Simulation summary

rhombohedral Co4GeSi3 (R3, No. 146) was studied in GFN1-xTB (tight binding), where its average volume per atom equals 11.6 A^3/atom.
Mo3ReS5Se3 (P3m1) (+2.4% uniaxial strain along [11-20]) was studied in r²SCAN+D3(BJ), where its electronic density of states near the Fermi level (within about 0.4 eV) equals 0.295 states/eV per atom, its ΔE vs. the undeformed cell equals 4.506 meV per atom and its applied uniaxial stress (σ > 0 for tension) equals 2.959 GPa.
Within MS2, Zr2NCl (P-6m2) is found to have an electronic density of states near the Fermi level (within about 0.2 eV) of 0.365 states/eV per atom and a Fermi-surface average of vF of 4.141 10⁵ m/s.
Ti8Al2C3N3 (P3m1) was studied in DFT (PBEsol), where its calculated band gap Eg equals 0.00 eV.
L21 InAu2Lu was studied in DFT (PBE), where its average volume per atom equals 20.8 A^3/atom. In the lab, it shows a volume of 19.84 Å³/atom (diffraction).
Within SevenNet-0 (machine-learned potential), monoclinic InGaAl2N4 (indium gallium aluminum nitride) (Cm, No. 8) (biaxial ε∥ = +2%, (001) plane) is found to have a ΔE vs. the undeformed cell of 8.860 meV per atom and an average in-plane stress (tensile positive) of 5.684 GPa.
Within PBEsol+D3(BJ), orthorhombic Ga6P5As (Pmm2, No. 25) (biaxial ε∥ = -0.8%, (100) plane) is found to have a ΔE vs. the undeformed cell of 1.610 meV per atom and an average in-plane stress (tensile positive) of -1.508 GPa.
rhombohedral Pd3Bi2O2 (palladium bismuth oxide) (R-3m, No. 166) was studied in SevenNet-l3i5 (machine-learned potential), where its minimum optical phonon frequency ω_min at the Γ point (imaginary modes negative) equals -54.68 cm⁻¹.
Li13Sn5 (P-3m1) (at 9 GPa) was studied in SevenNet-0 (machine-learned potential), where its average volume per atom equals 15.0 A^3/atom. In the lab, Li13Sn5 (P-3m1) at ambient pressure shows a volume of 18.20 Å³/atom (diffraction).
Within PBE+D3(BJ), cubic LiMg2Zn intermetallic (Fm-3m, No. 225) is found to have an average volume per atom of 17.0 A^3/atom.
YMo4N5 (P4/mmm) (+3% uniaxial strain along [001]) was studied in DFT (PBE), where its calculated band gap Eg equals 0.00 eV.
hexagonal SbB2As3 (P-6m2, No. 187) (under biaxial strain of +2% in the (0001) plane, other dimensions fixed) was studied in PBE+D3(BJ) (remark: doubtful: the k-mesh, or the interpolation on it, may be too coarse), where its average nearest-neighbour interatomic distance equals 2.229 angstrom, its smallest first-neighbour distance of antimony equals 2.632 angstrom and its maximum distance from Sb to its first-shell neighbors equals 2.632 angstrom.
Within PET-OMat-S (machine-learned potential), orthorhombic Nb3W4Mo intermetallic (Cmm2, No. 35) is found to have a K0 of 232 GPa.
Within GFN1-xTB (tight binding), triclinic HfZr3S8 (hafnium zirconium sulfide) (P1, No. 1) (uniaxially strained by -0.8% along [100]) is found to have a direction-averaged hole mass mh (harmonic mean) of 0.696 m_e, a ΔE vs. the undeformed cell of 0.339 meV per atom and an applied uniaxial stress (σ > 0 for tension) of -0.651 GPa.
A two-dimensional structure of MoS2 (molybdenum sulfide) (uniaxial strain εxx = -1.5%, x ∥ shortest lattice vector) was studied in PET-OMAD-S (machine-learned potential), where its ΔE vs. the undeformed cell equals 2.378 meV per atom and its uniaxial membrane stress (negative in compression) equals -1.781 N/m.
orthorhombic Na3ScAs2 (sodium scandium arsenide) (Cmmm, No. 65) (at p = 8 GPa) was studied in DFT (PBEsol), where its calculated band gap Eg equals 0.00 eV.